According to DFT (PBEsol), orthorhombic ordered Ge₀.₂₅Si₀.₇₅O₂ [No. 71] (at a pressure of 8 GPa) has a V/N of 8 Å^3/atom.

At the GFN1-xTB (tight binding) level, wurtzite GaP [No. 186] shows a shear modulus (VRH average) of 39.14 GPa, a Hill-averaged Young's modulus of 98.77 GPa, a stiffness matrix element C11 of 125.9 GPa, a stiffness matrix element C12 of 46.27 GPa, a stiffness matrix element C13 of 32.76 GPa and a stiffness matrix element C33 of 146.5 GPa. Measurements on GaP (zincblende, F-43m) find a shear modulus of 58 GPa (isotropic polycrystal average) and a Young's modulus of 142.9 GPa (isotropic polycrystal average).

At the DFT (PBEsol) level, orthorhombic MnFeNi₂ [No. 47] shows a mean density of states in a window of roughly ±0.2 eV centred on EF of 0.908 states/eV per atom, a spin polarization P close to the Fermi level of -43.31 % and a largest atomic spin magnetic moment of 3.249 μB.

According to DFT (PBE), monoclinic NaCrNbS₄ [No. 10] has a mean density of states in a window of roughly ±0.2 eV centred on EF of 0.264 states/eV per atom, a spin polarization P close to the Fermi level of -61.22 % and a largest atomic spin magnetic moment of 2.441 μB.

At the GW (G0W0 from PBE) level, tetragonal PbSnO₃ [No. 99] shows a calculated Eg (direct) of 2.824 eV. Experimentally, PbSnO3 (Fd-3m) has a band gap of 2.8 eV (powder, UV-vis diffuse reflectance).

At the r2SCAN meta-GGA level, an atomically thin sheet of ordered In₀.₅Ga₀.₅O (remark: doubtful) shows an E_vac − E_CBM of 6.5 eV.

According to r2SCAN meta-GGA, Co3Ni2Si10 [R-3m] has a V/N of 13 Å^3/atom.

According to WC, HfN [P-6m2] has a stiffness matrix element C13 of 93.73 GPa, a stiffness matrix element C33 of 676.0 GPa and a stiffness matrix element C44 of 96.29 GPa.

At the DFT (PBEsol) level, tetragonal SrTiO₃ [No. 99] shows an average electron effective mass of 0.55 m0. As measured, SrTiO3 (Pm-3m) has an electron mass of 1.5 mₑ (a cyclotron mass, at a low temperature, by quantum oscillations, on electron-doped single crystals).

According to DFT (PBE), trigonal ZnS [No. 156] has an E_form of -0.8 eV atom⁻¹. Measurements on ZnS (F-43m) find a formation enthalpy of -206.1 kJ/mol, or -1.068 eV/atom.

At the SevenNet-0 (machine-learned potential) level, tetragonal BaCuGaP₂ [No. 119] (uniaxial strain ε = +1% along [100]) shows an energy difference ΔE with respect to the unstrained lattice of 0.450 meV per atom and an axial stress under uniaxial loading (tensile positive) of 0.668 GPa.

According to Tersoff (force field), Ge3Si7 [R3m] (-0.8% biaxial strain in the (010) plane) has a V/N of 21 Å^3/atom.

At the rev-vdW-DF2 level, Mn4SeTe3 [P4mm] (-1% biaxial strain in the (001) plane) shows a lattice parameter a of 4.023 Å, a c of 12.16 Å, a mass density of 5.753 g/cm³, an avg. NN distance rNN of 2.582 Å, a distance from tellurium to the closest atom in its first coordination shell of 2.647 Å and a longest Te bond length in the first coordination shell of 2.651 Å.

At the MACE-MPA-0 (machine-learned potential) level, Na2Hg2CS [P-6m2] (remark: doubtful: it relaxed to a cell whose proportions differ from the given one's by over 8%) shows a stiffness matrix element C11 of 55.39 GPa, a stiffness matrix element C12 of 68.20 GPa, a stiffness matrix element C13 of 25.69 GPa, a stiffness matrix element C33 of 22.34 GPa and a stiffness matrix element C44 of 14.47 GPa.

At the DFT-LDA level, cubic ordered Si₀.₅Sn₀.₅ [No. 216] shows an E_form of 0.1 eV atom⁻¹.

According to DFT-LDA, MgZnIn4O8 [F-43m] (remark: doubtful: it includes the strain energy of another functional's geometry) has an E_form of -1.9 eV atom⁻¹.

At the DFT (PBE) level, rhombohedral AgSbSSe [No. 160] (remark: doubtful) shows an average electron effective mass of 0.60 m0.

At the r2SCAN meta-GGA level, tetragonal Sn₂FeNbO₆ [No. 123] shows a mean density of states in a window of roughly ±0.2 eV centred on EF of 0.107 states/eV per atom, a spin polarization P close to the Fermi level of -27.04 % and a largest atomic spin magnetic moment of 4.029 μB.

According to PET-MAD-S 1.6 (machine-learned potential), trigonal CuZnS₂ [No. 156] (+2% (0001) biaxial strain) has a minimum optical phonon frequency ω_min at the Γ point (imaginary modes negative) of 69.64 cm-1.

At the HSE06@PBE level, orthorhombic GeO [No. 31] shows a calculated Eg (direct) of 2.657 eV.

According to DFT (PBE), tetragonal HfGeO₄ [No. 88] (uniaxial strain ε = +2.25% along [110]) has a V/N of 11 Å^3/atom. Measurements on unstrained HfGeO4 (I41/a) find a volume of 10.34 Å³/atom (diffraction).

At the WC level, Li4CuAsF3 [P6/mmm] shows a mean density of states in a window of roughly ±0.2 eV centred on EF of 0.453 states/eV per atom.

According to WC, simple cubic Sn has a stiffness matrix element C44 of 3.13 GPa.

At the DFT (PBE) level, cubic HfRh₃ [No. 221] (at a pressure of 5 GPa) shows a mean density of states in a window of roughly ±0.2 eV centred on EF of 0.827 states/eV per atom and a ⟨vF⟩ of 4.531 10⁵ m/s.